PBE predicts that anatase TiO2 in I4_1/amd (pressurized to 12 GPa) has a volume of 11.0 Å³ per atom. Measurements on TiO2 (I41/amd) at ambient pressure find a volume of 11.37 Å³/atom (298 K, diffraction).

rev-vdW-DF2 predicts that trigonal ordered Ge0.5Sn0.5O2 in P321 (remark: doubtful: it includes the strain energy of another functional's geometry) has a formation energy of -1.45 eV per atom.

PBEsol predicts that monoclinic InAl5N6 in Cm (uniaxially strained by -0.5% along [100]) has a volume of 11.2 Å³ per atom.

PBEsol gives orthorhombic NiSn in Pnma (-2.25% uniaxial deformation along [001], cell otherwise fixed) a density of states within about 0.2 eV of the Fermi level of 0.284 states/eV per atom, an energy relative to the unstrained cell of 2.865 meV/atom and a uniaxial stress, positive in tension of -2.602 GPa.

PBE gives trigonal Au7Ag3Sn2Bi3 in P3m1 (pressurized to 6 GPa) a volume of 22.2 Å³ per atom.

r2SCAN gives rhombohedral Rb2PbSeSO6 in R-3m a mean electron effective mass of 0.49 electron masses.

r2SCAN+SOC gives orthorhombic ZrI5 in Cmcm a density of states within about 0.4 eV of the Fermi level of 0.452 states/eV per atom.

PBEsol predicts that α-cristobalite SiO2 (pressurized to 2.5 GPa) has a lattice constant a of 4.820 Å, a lattice constant c of 6.588 Å, a density of 2.607 g/cm³, a mean distance to the nearest neighbour of 1.630 Å, a shortest distance from Si to its first shell of neighbours of 1.630 Å and a longest distance from Si to its first shell of neighbours of 1.632 Å. Experimentally, SiO2 (cristobalite, P41212) at ambient pressure has a density of 2.26 g/cm³ (X-ray density, phase in fly ash sintered at 1200 C, X-ray diffraction). Experimentally, SiO2 (α-cristobalite, P41212) at ambient pressure has a = 4.971, c = 6.928 Å.

PBEsol predicts that hcp Zr (+3% (10-10) biaxial strain) has a volume of 23.2 Å³ per atom. As measured, unstrained Zr (P63/mmc) has a volume of 23.28 Å³/atom (diffraction).

PBE gives Zn4S3Se in P3m1 a volume of 21.0 Å³ per atom.

SevenNet-l3i5 (machine-learned potential) predicts that CuPt-ordered In0.5Ga0.5Sb has a volume of 33.3 Å³ per atom.

PBE gives tetragonal NaScW2O8 in I-4 a mean electron effective mass of 2.07 electron masses.

PBEsol predicts that MgCuO2 in P21/m has a volume of 9.9 Å³ per atom.

rev-vdW-DF2 gives Ge2SbGaTe5 in P3m1 (+2.4% biaxial strain in the (0001) plane) a lattice constant a of 4.295 Å, a lattice constant c of 16.28 Å, a density of 6.222 g/cm³, a mean distance to the nearest neighbour of 2.953 Å, a shortest distance from Ga to its first shell of neighbours of 2.817 Å and a longest distance from Ga to its first shell of neighbours of 3.108 Å.

HSE06@PBE gives rhombohedral Cs2LiLuCl6 in R-3m (uniaxially strained by +2.4% along [11-20]) a computed smallest direct gap of 6.796 eV.

TPSS predicts that cubic Na2SnCl6 in Fm-3m has a volume of 27.9 Å³ per atom.

PBE predicts that K2ZnSiSe4 in I-4 has a volume of 29.2 Å³ per atom.

LDA predicts that trigonal Ge3C in P3m1 has a formation energy of 0.56 eV per atom.

PBE gives ZnGa2Se2Te2 in C2 a volume of 28.9 Å³ per atom.

PBE predicts that tetragonal ordered Rb0.6Na0.4Br in I4/mmm has a formation energy of -1.70 eV per atom.

PBE gives orthorhombic ordered PbS0.2Se0.8 in Immm (+3.6% uniaxial deformation along [001], cell otherwise fixed) a computed smallest direct gap of 0.495 eV.

SevenNet-l3i5 (machine-learned potential) gives orthorhombic MgNiZn in Imma a shear modulus (Hill average) of 42.37 GPa and a Young's modulus (Hill average) of 111.8 GPa.

LAK gives rock salt NbN a volume of 11.1 Å³ per atom. In the lab, it shows a volume of 10.52 Å³/atom (diffraction).

r2SCAN+D3(BJ) gives monoclinic PaOBr3 in C2/m a volume of 29.1 Å³ per atom. Experimentally, it has a volume of 27.98 Å³/atom (diffraction).